Simulation summary

Sn₃HfO₈ (Pmmm), P dopant on an O site (site 3 of 4), 1/16 substitution / PBE / unit-cell parameter a: 3.250 Å / cell length b: 6.890 Å / cell length c: 7.152 Å / average bond length at the dopant site (3 nearest neighbors): 2.420 Å / relative variation of the volume per atom: 5.456 %
Sb₄SeTe₅ (P2/m), Si dopant on a Sb site (next to 2 Se and 4 Te), doped with 12.5% silicon / rev-vdW-DF2 / unit-cell parameter a: 7.267 Å / cell length b: 4.213 Å / cell length c: 10.38 Å / average bond length at the dopant site (6 nearest neighbors): 2.917 Å / relative variation of the volume per atom: -3.099 %
Nb₂TaHfC₄ (P4/mmm), Zr dopant on a Ta site, 1/4 substitution / PBEsol / unit-cell parameter a: 4.499 Å / cell length c: 4.489 Å / average bond length at the dopant site (6 nearest neighbors): 2.290 Å / relative variation of the volume per atom: 0.930 %
NbMoTe₄ (P-6m2), W dopant on a Mo site, 1/4 substitution / rev-vdW-DF2 / unit-cell parameter a: 3.605 Å / average bond length at the dopant site (6 nearest neighbors): 2.746 Å / relative variation of the volume per atom: 0.137 %
W₂S₃Se (R3m) / PBE+D3(BJ) / unit-cell parameter a: 3.188 Å / cell length c: 36.76 Å
BiNiLu (I-4m2), Te dopant on a Bi site, -1% (001) epitaxial strain, dopant fraction 1/8 / PBEsol / unit-cell parameter a: 4.413 Å / cell length c: 6.327 Å / average bond length at the dopant site (4 nearest neighbors): 2.664 Å / relative variation of the volume per atom: -0.307 %
Ag6InSn (P4/mmm) / PBEsol / unit-cell parameter a: 4.156 Å / cell length c: 8.315 Å
Ge4TeSe3 (R3m) / PBE / unit-cell parameter a: 8.094 Å / cell length c: 10.62 Å / density ρ: 5.417 g/cm^3 / nearest-neighbor distance averaged over all atoms: 2.685 Å / mean bond length at the Ge site for 3-fold coordination: 2.713 Å
TiHf₂N₃ (P2/m), O dopant on a N site (site 4 of 4), 1/12 substitution / PBE / unit-cell parameter a: 5.459 Å / cell length b: 3.162 Å / cell length c: 7.728 Å / average bond length at the dopant site (6 nearest neighbors): 2.319 Å / relative variation of the volume per atom: 0.374 %
CdZnTe2 (P3m1) / r2SCAN / unit-cell parameter a: 4.460 Å / cell length c: 7.393 Å / density ρ: 5.644 g/cm^3 / nearest-neighbor distance averaged over all atoms: 2.701 Å / minimum atomic pair distance r_min: 2.651 Å
ZrHfO₄ (I4₁/a), Ti dopant on a Hf site, 1/4 substitution / PBEsol / unit-cell parameter a: 5.036 Å / cell length c: 10.37 Å / average bond length at the dopant site (4 nearest neighbors): 1.881 Å / relative variation of the volume per atom: 0.016 %
Al₄TeSe₂S (P3m1), I dopant on a Se site (site 2 of 2), 1/8 substitution / PBE+D3(BJ) / unit-cell parameter a: 3.791 Å / cell length c: 16.34 Å / average bond length at the dopant site (3 nearest neighbors): 2.852 Å / relative variation of the volume per atom: 1.325 %
MoSSe (P-6m2), In dopant on a Mo site (next to 6 Se), 1/8 substitution / PBE+D3(BJ) / unit-cell parameter a: 3.222 Å / cell length c: 12.59 Å / average bond length at the dopant site (6 nearest neighbors): 2.710 Å / relative variation of the volume per atom: 2.318 %
In₂Sc₂YN₅ (R-3m) / PBE / unit-cell parameter a: 3.331 Å / cell length c: 39.83 Å
InGaAsSb (Pmm2) / PBEsol / unit-cell parameter a: 4.287 Å / cell length b: 4.326 Å / cell length c: 6.124 Å
Cr₂AgK₃O₈ (P-3m1) / PBE / unit-cell parameter a: 5.942 Å / cell length c: 7.665 Å / density ρ: 3.239 g/cm^3 / nearest-neighbor distance averaged over all atoms: 1.944 Å / mean nearest-neighbour (NN) separation for potassium: 2.740 Å
InAl2As3 (P3m1) / PBEsol / unit-cell parameter a: 4.107 Å / cell length c: 10.07 Å
Ti₃HfSi₂Ge₂ (Pm), Ta dopant on a Ti site (site 3 of 3), doped with 16.7% tantalum / PBE / unit-cell parameter a: 5.168 Å / cell length b: 3.700 Å / cell length c: 7.270 Å / average bond length at the dopant site (7 nearest neighbors): 2.739 Å / relative variation of the volume per atom: 0.104 %
LiAlSi (P4/nmm), Cd substituting for Al, 25% Cd / r2SCAN / unit-cell parameter a: 4.014 Å / cell length c: 6.791 Å / average bond length at the dopant site (12 nearest neighbors): 2.887 Å / relative variation of the volume per atom: 2.619 %
NiPt₂ (P-3m1) / PBEsol / unit-cell parameter a: 2.709 Å / cell length c: 6.465 Å / density ρ: 18.14 g/cm^3 / nearest-neighbor distance averaged over all atoms: 2.578 Å / minimum atomic pair distance r_min: 2.578 Å
VTiGeSi₃ (C2) / PBE / unit-cell parameter a: 4.759 Å / cell length b: 8.243 Å / cell length c: 4.882 Å / density ρ: 5.076 g/cm^3 / nearest-neighbor distance averaged over all atoms: 2.528 Å / conventional unit-cell parameter β: 119.1 °
MgSiO₃ ilmenite / PBEsol / unit-cell parameter a: 4.748 Å / cell length c: 13.58 Å / density ρ: 3.773 g/cm^3 / nearest-neighbor distance averaged over all atoms: 1.818 Å / mean bond length at the Si site for 6-fold coordination: 1.803 Å; vs experimental value: a = 4.729, c = 13.559 Å (diffraction), density 3.81 g/cm³ (ilmenite)
NbC, (001)-cut slab, slab thickness of about 11 Å / PBE / unit-cell parameter a: 3.171 Å / nearest-neighbor distance averaged over all atoms: 2.186 Å / thickness between the outermost atoms: 9.066 Å
CuAu-ordered GaInSb₂ (P-4m2) / PBEsol / unit-cell parameter a: 4.459 Å / cell length c: 6.349 Å / density ρ: 5.631 g/cm^3 / nearest-neighbor distance averaged over all atoms: 2.707 Å / mean bond length at the Sb site for 4-fold coordination: 2.738 Å